BaPbTiO<sub>4</sub> (space group I4mm) by revPBE (remark: doubtful) => electron effective mass m* 0.70 m₀
Al<sub>2</sub>SeS (space group P-6m2), +4.5% biaxial strain in the (0001) plane, other dimensions held by HSE06@PBE => computed E<sub>g</sub> 1.90 eV
ZnO (space group F-43m), -1.5% uniaxial strain along [111] by GW (G₀W₀@LDA) => computed lowest direct bandgap 2.150 eV [experiment: unstrained ZnO (zinc blende, F-43m): band gap = 3.27 eV]
cubic PbTiO3 (space group Pm-3m), started as Pmmm by GW (G₀W₀@LDA) => computed lowest direct bandgap 2.822 eV
KGdIr2Se6 (space group P4/mmm), on the lattice of KGdIr2S6 by r²SCAN => density of states within about 0.2 eV of the Fermi energy 0.548 states/eV per atom, near-E<sub>F</sub> spin polarization -3.46 %
HfZrSnS<sub>6</sub>, sheet, -1.2% biaxial strain in its plane by GGA-PBE => strain energy 3.224 meV/atom, average in-plane stress σ<sub>2D</sub> (+ tensile, − compressive) -1.065 N/m
Sn<sub>2</sub>GeMgO<sub>4</sub>, sheet, +1.6% uniaxial strain along a shortest lattice vector, other dimensions held by HSE06@PBE (remark: doubtful) => ionization potential 5.29 eV
BaSrF<sub>4</sub> (space group P4/nmm) by DFT-LDA => computed lowest direct bandgap 6.824 eV
Y2Ru3Ni (space group R-3m), +2% biaxial strain in the (11-20) plane by GGA-PBEsol => perpendicular strain ε<sub>⊥</sub> along the (11-20) normal -2.115 %
W<sub>2</sub>CrO<sub>9</sub> (space group Cmmm) by GGA-PBE => theoretical density 5.334 g/cm³, mean nearest-neighbour distance 1.866 Å, a 7.435 Å, b 12.45 Å, lattice parameter c 3.790 Å, mean bond length between the Cr site and its 6 nearest neighbours 1.840 Å
HfSn<sub>3</sub>Se<sub>6</sub>S<sub>2</sub>, sheet, +0.75% biaxial strain in its plane by GGA-PBE => CBM depth below vacuum 5.69 eV
NaH (space group Fm-3m) by GGA-PBEsol => Hill-averaged shear modulus G<sub>H</sub> 20.43 GPa, polycrystalline Young's modulus (Hill) 47.80 GPa, elastic constant C<sub>11</sub> 47.79 GPa, elastic constant C<sub>12</sub> 12.29 GPa, elastic constant C<sub>44</sub> 22.45 GPa
Zn<sub>2</sub>SnGeN<sub>4</sub> (space group Pc), -2% uniaxial strain along [100] by GGA-PBEsol => average volume per atom 12.2 Å^3/atom
Pt<sub>4</sub>S<sub>3</sub>Se<sub>5</sub> (space group P3m1), P3m1 order with 38% unlike pairs by SCAN (remark: doubtful: it includes the strain energy of another functional's geometry) => formation energy -0.51 eV/atom
CdCrGeO5 (space group C2/c) by PBE+U => a 6.826 Å, b 8.871 Å, lattice parameter c 7.154 Å, interaxial angle β in the conventional cell 115.2 deg
face-centered cubic Au by GGA-PBEsol => θ<sub>D</sub> from the mean sound velocity 149.6 K [experiment: Debye temperature = 170 K (3-layer polytype, calorimetric, Debye curve fitted where Cm = half of 3R)]
Fe<sub>6</sub>GeSi (space group P4/mmm), -2% biaxial strain in the (001) plane by GGA-PBE => perpendicular strain ε<sub>⊥</sub> along the (001) normal 2.670 %
SnGeN<sub>2</sub> (space group Ima2), -2.25% biaxial strain in the (001) plane, other dimensions held by GGA-PBEsol => electron effective mass m* 0.25 m₀
auricupride (AuCu<sub>3</sub>), +1.6% biaxial strain in the (001) plane, other dimensions held by r²SCAN (remark: doubtful) => avg. Fermi velocity v<sub>F</sub> 8.785 10⁵ m/s
BaSrHf2O6 (barium strontium hafnium oxide) (space group P4/mmm), -2% uniaxial strain along [001] by GGA-PBEsol => electron effective mass m* 0.47 m₀
Ga<sub>4</sub>B<sub>2</sub>N<sub>3</sub>As<sub>3</sub> (space group Cm), on the lattice of Ga4B2N3Sb3 by PBEsol+D3 => computed E<sub>g</sub> 0.00 eV
PbSi<sub>5</sub> (space group P3m1), +2.4% uniaxial strain along [0001] by MACE-MPA-0 (machine-learned potential) => average volume per atom 23.7 Å^3/atom
ZrRuSi<sub>2</sub> (space group Pmc2<sub>1</sub>) by PET-MAD-S 1.6 (machine-learned potential) => wavenumber of the lowest-lying optical phonon at the Brillouin zone centre (negative if imaginary) 78.33 cm-1
HfSnO<sub>4</sub> (space group I4<sub>1</sub>/a), at 12 GPa by HSE06@PBE => computed lowest direct bandgap 5.285 eV
HfTiTa<sub>2</sub>Si<sub>8</sub> (space group Pm), -3.6% biaxial strain in the (001) plane by r²SCAN => average volume per atom 14.4 Å^3/atom
MnCuAsBr (space group P3m1), at 4 GPa by PW91 => density of states within about 0.2 eV of the Fermi energy 0.489 states/eV per atom, avg. Fermi velocity v<sub>F</sub> 3.195 10⁵ m/s, near-E<sub>F</sub> spin polarization 1.66 %, highest spin moment of any atom 3.516 μ_B
PdSi (space group P2<sub>1</sub>3) by r²SCAN => bulk modulus 163 GPa
TiS<sub>2</sub> (space group Pa-3) by DFT-LDA (remark: doubtful: it includes the strain energy of another functional's geometry) => total energy with respect to the Fd-3m structure 271.2 meV/atom
Mn<sub>3</sub>PdSb<sub>12</sub> (space group P-1) by GGA-PBE => average volume per atom 25.9 Å^3/atom
Na2CO3 (space group P63/mmc), +4.5% biaxial strain in the (0001) plane, other dimensions held by GGA-PBE => electron effective mass m* 0.61 m₀
rock-salt KF, +2% uniaxial strain along [001] by PBE+D3(BJ) => average volume per atom 19.4 Å^3/atom [experiment: unstrained KF (Fm-3m): volume = 19.11 Å³/atom (diffraction)]
InGaSbBr (space group P3m1) by rev-vdW-DF2 => average volume per atom 32.1 Å^3/atom